First-principles data

cubic ZnTe (zinc telluride) (space group #216) by r²SCAN => mean atomic volume 28.6 Å³/atom; vs expt.: volume = 28.22 Å³/atom (diffraction)